DFT results

1. Cs₂I₃Rb (P3̄m1), fixed Cs₂RbBr₃ cell: mBEEF calculated band gap 5.03 eV
2. ordered Sn₀.₂₅Ge₀.₇₅S₂ (P1): HSE06 calculated band gap 3.21 eV
3. ordered Sc₀.₅In₀.₅N (C2/m): LAK calculated band gap 2.08 eV
4. ordered Mg₀.₂Hg₀.₈S₀.₈Se₀.₂ (R3m), under biaxial strain of +0.8% in the (0001) plane: PBEsol+D3(BJ) (remark: doubtful: the gap is so narrow that the bands may be crossed or inverted) calculated band gap 0.04 eV
5. FeIr₂Rh (I4̄m2), at 4 GPa: HISS calculated band gap 0.00 eV
6. AgGaInLa (F4̄3m): HSE06 calculated band gap 0.00 eV
7. SiP (R3m), at 2 GPa: HSE12s calculated band gap 0.35 eV [experiment: SiP (Cmc21) at ambient pressure: band gap 1.71 eV]
8. Ag₂Cu (P6₃/mmc): r2SCAN calculated band gap 0.00 eV